DFT results

crystal & symmetry & case & theory & result & measured \\
\hline
MoReTe$_4$ & P$\bar{6}$m2 & - & PBE+D3(BJ) & cell parameter a 3.537 Å; unit-cell parameter c 13.41 Å; mass per unit volume 9.056 g cm⁻³; ⟨d$_{NN}$⟩ 2.706 Å & - \\
calcio-olivine (calcium orthosilicate) & - & - & rigid-ion Morse (force field) & volume per atom 13.9 Å³ per atom & volume 13.72 Å³/atom (diffraction) \\
ordered Cd$_{0.5}$Hg$_{0.5}$Br$_2$ & - & 2D slab, uniaxially strained in-plane by +0.8%, normal to a shortest lattice vector & DFT-PBE & valence band maximum below the vacuum level 7.07 eV & - \\
CdMgO$_6$Zn$_4$ & P3m1 & - & DFT-PBEsol & cell parameter a 3.287 Å; unit-cell parameter c 16.06 Å; mass per unit volume 5.463 g cm⁻³; ⟨d$_{NN}$⟩ 1.985 Å; minimum first-shell coordination distance d$_{min}$ of O 1.950 Å; first-shell O bond distance (max.) 2.214 Å & - \\
ZB indium monophosphide & - & - & GW (G0W0@PBE) & calculated E$_g$ 1.22 eV & band gap 1.35 eV (sphalerite, at Γ) \\
Ga$_2$PbTe$_4$ & I$\bar{4}$m2 & - & DFT-PBEsol & electronic density of states near the Fermi level (within about 0.2 eV) 0.643 states/eV per atom & - \\
bismuth thiobromide & - & 2D slab, under an in-plane biaxial strain of +0.75% & DFT-PBEsol & valence band maximum below the vacuum level 6.70 eV & - \\
WAu & Pm-3m & - & DFT-PBE & electronic density of states near the Fermi level (within about 0.2 eV) 1.288 states/eV per atom; ⟨v$_F$⟩ 3.487 10⁵ m/s & - \\
Zr2HfO6 & I4/mmm & - & SCAN & calculated E$_g$ 3.92 eV & - \\
O$_6$Pb$_2$ScTa & Amm2 & - & r²SCAN+rVV10 & volume per atom 13.6 Å³ per atom & - \\
WGeSi & I4mm & +1.5% biaxial strain in the (001) plane, other dimensions held & DFT-PBE & ⟨d$_{NN}$⟩ 2.653 Å; minimum first-shell coordination distance d$_{min}$ of W 2.679 Å; first-shell W bond distance (max.) 2.764 Å & - \\
BaSnS2 & P21/c & +1% uniaxial strain along [010] & DFT-PBEsol & orientationally averaged effective hole mass (harmonic average) 0.395 m₀; strain energy per atom 0.353 meV/atom; uniaxial stress σ (positive in tension) 0.406 GPa & - \\